Simulation summary

Within GGA-PBEsol, BiSbIn₂S₆ in Pm is found to have a formation energy of -0.47 eV/atom. Within HSE12, LiHfIrGe in F4̄3m (at the lattice parameters of LiHfIrSn) is found to have a calculated smallest direct gap of 1.628 eV. BePbSb₂ in I4̄2d (+1% equibiaxial strain in (100)) was studied in GGA-PBEsol (remark: without LO-TO splitting), where its highest zone-center phonon equals 480 cm-1. Within HSE, MgCdZnO₃ in R3m is found to have a density of 5.211 g/cm³, a mean distance to the nearest neighbour of 2.000 Å, a lattice constant a of 3.352 Å, a lattice constant c of 24.57 Å and a mean distance from the O site to its 4 nearest neighbours of 2.055 Å. Within PET-OMAD-S (machine-learned potential), half-Heusler LiMgP is found to have a mean lattice thermal conductivity at 300 K of 9.400 W/(m K) and a mean lattice thermal conductivity at 300 K with a single isotope of each element of 9.696 W/(m K). Within r²SCAN, Sc2SeO in R-3m is found to have a volume of 15.3 Å³/atom. CuAl₂Se₄ in P4̄2m was studied in mBEEF, where its volume equals 23.8 Å³/atom. Sn2TaSe4Te2 in C2/m (+0.5% biaxial strain in the (001) plane) was studied in LDA, where its density of states within about 0.2 eV of the Fermi level equals 0.434 states/eV per atom, its energy relative to the unstrained cell equals 0.260 meV/atom and its mean in-plane stress, positive in tension equals 0.309 GPa. WTa2S5Te in P3m1 was studied in r2SCAN+D3(BJ)+SOC, where its density of states within about 0.2 eV of the Fermi level equals 0.616 states/eV per atom. Within GGA-PBEsol, FrIrF6 in R-3 (remark: doubtful: two programs disagree under PBEsol) is found to have a volume of 18.9 Å³/atom. Mo₂GaC in P6̄m2 was studied in HSE, where its lowest optical phonon at the zone centre (negative if imaginary) equals 120.1 cm⁻¹. BaSrTe2 in P4/mmm (+1% uniaxial strain along [001]) was studied in PBEsol on HSE06 bands+SOC, where its electron mobility at 300 K (mean over directions) equals 50.27 cm²/(V s), its electron mobility at 300 K (along the stress) equals 44.87 cm²/(V s) and its electron mobility at 300 K (across the stress, on average) equals 52.97 cm²/(V s). Within r2SCAN+rVV10, ZrMoSe3Te in P3m1 (remark: without LO-TO splitting) is found to have a highest zone-center phonon of 327 cm-1. Within r2SCAN-L, Hf2ZrN4 in C2/m (remark: doubtful) is found to have a hole mass (harmonic mean over directions) of 0.690 m_e. rock-salt CaO in Fm-3m (+2% biaxial strain in the (110) plane) was studied in r²SCAN (remark: without LO-TO splitting), where its highest zone-center phonon equals 284 cm-1. When unstrained CaO (Fm-3m) is measured, the highest zone-centre phonon is 295 cm⁻¹ (infrared dielectric response). CsAg₂Cl₃ in Immm was studied in r²SCAN, where its electron effective mass equals 0.37 m_e. Within SOGGA, L21 YPd₂Sn is found to have a volume of 18.5 Å³/atom. Experimentally, YPd2Sn (Fm-3m) has a volume of 18.96 Å³/atom (diffraction). Within r²SCAN, VNbCSn in P-6m2 is found to have a formation energy of -0.45 eV/atom. AgTi in Cmme (on the lattice of MgTi) was studied in GGA-PBEsol, where its density of states within about 0.2 eV of the Fermi level equals 0.861 states/eV per atom, its mean Fermi velocity equals 2.289 10⁵ m/s, its Drude plasma energy (mean over directions) equals 3.972 eV and its resistivity times mean free path, ρλ (mean over directions) equals 13.02 10⁻¹⁶ Ω m². B2 PdIn was studied in GGA-PBEsol, where its density of states within about 0.4 eV of the Fermi level equals 0.341 states/eV per atom. D022 VAl₃ in I4/mmm (+0.8% uniaxial strain parallel to [100]) was studied in GGA-PBEsol, where its volume equals 14.5 Å³/atom. NbRuRhCu in Pmmm was studied in GGA-PBEsol (remark: without LO-TO splitting), where its highest zone-center phonon equals 234 cm-1. Sr₄O₃F₂ in C2/m was studied in LDA (remark: doubtful: it includes the strain energy of another functional's geometry), where its formation energy equals -3.39 eV/atom. SrC₂ in C2/m was studied in GGA-PBEsol, where its lowest optical phonon at the zone centre (negative if imaginary) equals 59.58 cm⁻¹.